Computed values

Task: estimate the optB88-vdW result for ε-FeSi [P213].
Answer: elastic stiffness constant C33 357 GPa, elastic stiffness constant C44 150 GPa and elastic stiffness constant C66 150 GPa
In the lab, FeSi (P213) shows a C44 of 125.2 GPa (single crystal, 300 K).

Task: estimate the LDA result for rock-salt potassium bromide.
Answer: bulk modulus K 20 GPa
As measured, KBr (Fm-3m) has a bulk modulus of 14.64 GPa (rocksalt, 298 K, isothermal, from compiled elastic constants).

Q: What does r2SCAN0 give for vacancy-ordered double perovskite Rb2TeBr6 [Fm-3m]?
A: The unit-cell edge length a is 10.839 angstrom.
Experiment gives it a = 10.713 Å (X-ray diffraction).

Task: estimate the r2SCAN0 result for rutile zinc fluoride [P4_2/mnm, No. 136].
Answer: highest Γ-point phonon frequency including LO-TO splitting 538 cm-1